First-principles data

Q: What does r2SCAN give for Ba₂SrMg₂As₄ in C2/m, #12?
A: The lattice constant a is 16.83 Å, the lattice constant b is 4.608 Å, the lattice constant c is 7.116 Å, the density is 4.585 g/cm³, the mean distance to the nearest neighbour is 2.830 Å and the β of the conventional cell is 111.1 °.

Experimentally, CuAlO2 (R-3m) has a = 2.86, c = 16.94 Å (3-layer polytype, powder) and a density of 5.104 g/cm³ (rhombohedral, X-ray).
Task: estimate the r2SCAN result for 3R-copper aluminum oxide.
Answer: lattice constant a 2.845 Å, lattice constant c 16.94 Å, density 5.140 g/cm³, mean distance to the nearest neighbour 1.872 Å, shortest distance from O to its first shell of neighbours 1.861 Å and longest distance from O to its first shell of neighbours 1.904 Å

In the lab, LuNbO4 (C2/c) shows a = 6.981, b = 10.827, c = 5.041 Å (single crystal, single-crystal X-ray diffraction, on the paper's own axes).
Task: estimate the r2SCAN result for fergusonite lutetium niobate in C2/c, #15 ([100] axis strained uniaxially by +2.4%).
Answer: lattice constant a 7.183 Å, lattice constant b 10.81 Å, lattice constant c 5.102 Å, density 7.714 g/cm³, mean distance to the nearest neighbour 1.944 Å and shortest distance from Lu to its first shell of neighbours 2.286 Å

As measured, CdGeP2 (I-42d) has a = 5.741, c = 10.775 Å (chalcopyrite, 298 K) and a density of 4.48 g/cm³ (chalcopyrite).
Q: What does r2SCAN give for chalcopyrite cadmium germanium phosphide?
A: The lattice constant a is 5.761 Å, the lattice constant c is 10.83 Å, the density is 4.564 g/cm³, the mean distance to the nearest neighbour is 2.393 Å and the mean distance from Cd to its 4 nearest neighbours is 2.566 Å.

Task: estimate the r2SCAN result for Ca₂IrInN in P4/mmm, #123.
Answer: lattice constant a 5.104 Å, lattice constant c 3.808 Å, density 6.715 g/cm³, mean distance to the nearest neighbour 2.419 Å and mean distance from In to its 8 nearest neighbours 3.184 Å

Q: What does r2SCAN give for SrCa₂In₂As₄ in C2/m, #12?
A: The lattice constant a is 14.39 Å, the lattice constant b is 4.284 Å, the lattice constant c is 10.98 Å, the density is 4.410 g/cm³, the mean distance to the nearest neighbour is 2.748 Å and the β of the conventional cell is 129.2 °.

Q: What does r2SCAN give for In2GaN2As in P3m1?
A: The lattice constant a is 3.681 Å, the lattice constant c is 9.080 Å, the density is 6.271 g/cm³ and the mean distance to the nearest neighbour is 2.133 Å.

Task: estimate the r2SCAN result for InAl₂N₃ in P3̄m1, #164 ([11̄00] axis strained uniaxially by +2%).
Answer: lattice constant a 3.041 Å, lattice constant c 7.442 Å, density 5.953 g/cm³, mean distance to the nearest neighbour 2.088 Å, shortest distance from N to its first shell of neighbours 2.048 Å and longest distance from N to its first shell of neighbours 2.288 Å

Q: What does r2SCAN give for Ta₄Mo in R3̄m, #166 ([112̄0] axis strained uniaxially by +2.25%)?
A: The lattice constant a is 4.612 Å, the lattice constant c is 14.11 Å, the density is 15.47 g/cm³, the mean distance to the nearest neighbour is 2.753 Å, the shortest distance from Ta to its first shell of neighbours is 2.735 Å and the longest distance from Ta to its first shell of neighbours is 3.269 Å.

Q: What does r2SCAN give for Pt₆CuSb in Fm3̄m, #225?
A: The lattice constant a is 7.915 Å, the density is 18.16 g/cm³ and the mean distance to the nearest neighbour is 2.798 Å.

Task: estimate the r2SCAN result for Au₂AgCd in P4/mmm, #123.
Answer: lattice constant a 3.066 Å, lattice constant c 7.686 Å, density 14.12 g/cm³, mean distance to the nearest neighbour 2.890 Å and mean distance from Cd to its 12 nearest neighbours 2.962 Å

Q: What does r2SCAN give for NaPtPS4 in I4/mcm?
A: The lattice constant a is 7.318 Å, the lattice constant c is 12.45 Å, the density is 3.760 g/cm³, the mean distance to the nearest neighbour is 2.249 Å, the shortest distance from Pt to its first shell of neighbours is 2.332 Å and the longest distance from Pt to its first shell of neighbours is 2.332 Å.